Calculated properties

When tetragonal In5SiS4 (#87) is calculated with r2SCAN meta-GGA, the volume is 22.2 A^3/atom.
When rhombohedral Ga8PAs4Sb3 (#160) is calculated with PET-MAD-S 1.6 (machine-learned potential), the volume is 24.7 A^3/atom.
We ran r2SCAN meta-GGA on rhombohedral Al6Si5 (#167) (under 20 GPa) and found that its volume is 16.1 A^3/atom.
We ran r2SCAN meta-GGA on monoclinic SbTeSe3 (#11) (under 6 GPa) and found that its volume is 25.0 A^3/atom.
We ran PET-OMat-S (machine-learned potential) on tetragonal Fe4Ir (#87) (+2.4% biaxial strain parallel to (100)) and found that its volume is 12.7 A^3/atom.
As measured, Mn2O3 (Ia-3) has a volume of 10.45 Å³/atom (diffraction). When cubic Mn2O3 (#206) is calculated with DFT (PBEsol), the volume is 10.3 A^3/atom.
When triclinic Ag4Tl4S6TeSe (#1) (+2.4% uniaxial deformation along [001]) is calculated with DFT (PBEsol), the volume is 26.5 A^3/atom.
When tetragonal Sc2TiAs3 (#139) is calculated with SCAN+rVV10, the volume is 19.1 A^3/atom.
We ran r2SCAN meta-GGA on Tl2PbMo2O8 (R-3m) and found that its volume is 17.5 A^3/atom.
When Mn5Ga3 (I4/mcm) is calculated with DFT (PBEsol), the volume is 12.6 A^3/atom.
When trigonal ZrSn3S7Te (#156) (-1.6% uniaxial deformation along [1-100]) is calculated with rev-vdW-DF2, the volume is 23.8 A^3/atom.
We ran r2SCAN+D3(BJ) on triclinic C20F14N4 (#2) (under 3 GPa) and found that its volume is 10.5 A^3/atom.